Simulation summary

r2SCAN gives the yttrium niobium nitride YNbN$_{2}$ [P6$_{3}$/mmc] (+3% equibiaxial strain in (0001)) a lowest optical phonon at the zone centre (negative if imaginary) of 109.4 cm⁻¹.
LAK gives L1₂-ordered Pt$_{3}$Ag (uniaxially strained by -1% along [110]) a volume of 16.6 Å³ per atom. In experiments on unstrained Pt3Ag (Pm-3m), the volume is 14.83 Å³/atom (diffraction).
HSE06 gives the barium ruthenium hydride Ba$_{2}$RuH$_{6}$ [Fm$\bar{3}$m] a lattice constant a of 8.010 Å, a density of 4.935 g/cm³ and a mean distance to the nearest neighbour of 1.975 Å.
r2SCAN gives the lanthanum zinc arsenide LaZnAs [Cmcm] a lattice constant a of 4.222 Å, a lattice constant b of 7.302 Å, a lattice constant c of 8.774 Å, a density of 6.857 g/cm³, a mean distance to the nearest neighbour of 2.715 Å and a mean distance from As to its 3 nearest neighbours of 2.436 Å.